{"formula": "Cu6Zn", "sg": "R-3, No. 148", "case": "(11-20) slab, film thickness 10.1 Å", "xc": "DFT (LDA)", "theoretical E_g [eV]": 0.0}
{"formula": "Ni2Si", "sg": "Fm-3m, No. 225", "case": "(111) slab, film thickness 9.1 Å", "xc": "DFT-PBEsol", "vacuum work function [eV]": 4.7, "observed": "Ni2Si (Pnma): work function = 4.94 eV"}
{"formula": "BaP2Pd8", "sg": "C2/m, No. 12", "case": "(001) slab, film thickness 22.5 Å", "xc": "DFT-HSE06", "theoretical E_g [eV]": 0.0}
{"formula": "Nb2GaC MAX phase", "sg": "P63/mmc", "case": "Br substituting for C, 1 in 8", "xc": "HISS", "mean density of states in a window of roughly ±0.4 eV centred on E_F [states/eV per atom]": 0.348}
{"formula": "ZrTiAs2", "sg": "P63mc", "case": "Mn substituting for Ti, 1 in 8", "xc": "DFT-HSE06", "remark": "doubtful: it includes the strain energy of another functional's geometry", "substitutional energy [eV]": 1.5}
{"formula": "BaIn3Zn", "sg": "I4mm, No. 107", "xc": "DFT-HSE06", "theoretical E_g [eV]": 0.0}
{"formula": "CrF6MgRb", "sg": "P312, No. 149", "case": "(11-20) slab, film thickness 7.8 Å", "xc": "r2SCAN+rVV10", "conduction band minimum below the vacuum level [eV]": 4.3}
{"formula": "Cs2Mn3Te4", "sg": "Ibam, No. 72", "case": "neutral Cs vacancy, simulation box of 36 atoms", "xc": "DFT-r2SCAN", "remark": "not the ground state", "net spin magnetic moment per cell [Bohr magnetons]": 59, "maximum local spin moment [Bohr magnetons]": 4.558}
{"formula": "ordered In0.75Ga0.25Te", "sg": "R-3m, No. 166", "xc": "PET-MAD-S 1.6 (machine-learned potential)", "softest optical mode frequency at q = 0 (negative if unstable) [cm-1]": 45.61}
{"formula": "Al4Ir3Pt", "sg": "P4/mmm, No. 123", "case": "(110) slab, film thickness 8.2 Å", "xc": "HISS", "mean density of states in a window of roughly ±0.2 eV centred on E_F [states/eV per atom]": 0.326}
{"formula": "full-Heusler HfPd2Sn", "case": "(110) slab, film thickness 9.2 Å", "xc": "DFT-PBEsol", "mean density of states in a window of roughly ±0.2 eV centred on E_F [states/eV per atom]": 0.601}
{"formula": "Zr2Pd3NiAl2", "sg": "P3m1", "xc": "HISS", "mean density of states in a window of roughly ±0.2 eV centred on E_F [states/eV per atom]": 0.474}
{"formula": "IrMnMoSi", "sg": "F-43m, No. 216", "xc": "SevenNet-l3i5 (machine-learned potential)", "mean atomic volume [Å³ per atom]": 13}
{"formula": "F4NiRb2", "sg": "I4/mmm, No. 139", "case": "Cu-for-Ni substitution, 1/4 substitution", "xc": "r2SCAN+rVV10", "net spin magnetic moment per cell [Bohr magnetons]": 1, "maximum local spin moment [Bohr magnetons]": 1.722}
{"formula": "C2CuN3", "sg": "Cmcm, No. 63", "xc": "HSE06+D3(BJ)", "theoretical widest band gap in the vicinity of the Fermi level [eV]": 3.481, "theoretical HOMO-LUMO gap [eV]": 3.481}
{"formula": "AgGa2Pt3", "sg": "P4/mmm, No. 123", "case": "(110) slab, film thickness 6.1 Å", "xc": "TASK", "vacuum work function [eV]": 4.5}
{"formula": "La3Pt2NiZnSn2", "sg": "Amm2", "xc": "DFT-HSE06", "theoretical E_g [eV]": 0.0}
{"formula": "Ga4GeSb2Te", "sg": "I-42m, No. 121", "case": "P-for-Sb substitution, 1/10 substitution", "xc": "r2SCAN+rVV10", "substitutional energy [eV]": -0.4}
{"formula": "AuSbYb", "sg": "P63mc, No. 186", "case": "(10-10) slab, film thickness 8.1 Å", "xc": "DFT-PBEsol", "surface energy σ [J m⁻²]": 1.0}
{"formula": "MoS8TiV2", "sg": "Pmm2, No. 25", "case": "neutral Mo-on-vanadium antisite defect (site 1 of 2), simulation box of 24 atoms", "xc": "DFT (LDA)", "mean density of states in a window of roughly ±0.4 eV centred on E_F [states/eV per atom]": 0.588, "net spin magnetic moment per cell [Bohr magnetons]": 0.001, "maximum local spin moment [Bohr magnetons]": 0.001}
{"formula": "NiTaTi2", "sg": "P4/mmm, No. 123", "case": "(110) slab, film thickness 8.4 Å", "xc": "DFT-HSE06", "remark": "doubtful: it includes the strain energy of another functional's geometry", "surface energy σ [J m⁻²]": 2.2}
{"formula": "Pd2B", "sg": "Pnnm", "case": "(010) surface, 7.6 Å film", "xc": "SG4", "remark": "doubtful: it includes the strain energy of another functional's geometry", "surface energy σ [J m⁻²]": 1.9}
{"formula": "In4NiSr", "sg": "Cmcm, No. 63", "case": "(110) slab, film thickness 8.6 Å", "xc": "DFT-r2SCAN", "vacuum work function [eV]": 3.4}
{"formula": "AlLiSe2", "sg": "Pna21, No. 33", "case": "(010) slab, film thickness 12.4 Å", "xc": "DFT-HSE06", "theoretical E_g [eV]": 4.0, "observed": "bulk AlLiSe2 (Pna21): band gap = 3.6 eV (powder, optical band gap)"}
{"formula": "HfSe4Te4Zr3", "sg": "Cm, No. 8", "case": "Sb-for-Te substitution (site 4 of 4), x_Sb = 12.5%", "xc": "rVV10", "mean density of states in a window of roughly ±0.4 eV centred on E_F [states/eV per atom]": 0.310}
{"formula": "ZrSn3Se8", "sg": "P-1", "xc": "DFT-HSE06", "theoretical widest band gap in the vicinity of the Fermi level [eV]": 0.344, "theoretical HOMO-LUMO gap [eV]": 0.344}
{"formula": "β-cristobalite SiO2", "sg": "I-42d", "case": "Be substituting for Si, 1 in 16", "xc": "r2SCAN+rVV10", "substitutional energy [eV]": 6.7}
{"formula": "LaRuPdSi2", "sg": "I-4m2", "case": "Ba substituting for La, 1 in 9", "xc": "DFT-r2SCAN", "mean density of states in a window of roughly ±0.4 eV centred on E_F [states/eV per atom]": 0.519}
{"formula": "RaS2", "sg": "C2/c, No. 15", "xc": "HSE12s", "remark": "doubtful", "directional harmonic mean hole mass ⟨1/m_h*⟩⁻¹ [m_e]": 1.464}
{"formula": "MnFeAl2", "sg": "I-4m2", "case": "neutral Fe-on-Mn antisite, 36-atom cell", "xc": "DFT-r2SCAN", "average outward displacement of the defect's nearest neighbors [Å]": -0.008, "maximum displacement of a host atom from its unrelaxed position [Å]": 0.035}
{"formula": "Ni3ZnAl2", "sg": "P4/mmm", "xc": "GAM", "mean density of states in a window of roughly ±0.4 eV centred on E_F [states/eV per atom]": 0.512}
{"formula": "InAl2NP2", "sg": "Imm2", "case": "neutral Al vacancy, 30-atom cell", "xc": "DFT-PBEsol", "net spin magnetic moment per cell [Bohr magnetons]": 1, "maximum local spin moment [Bohr magnetons]": 0.201}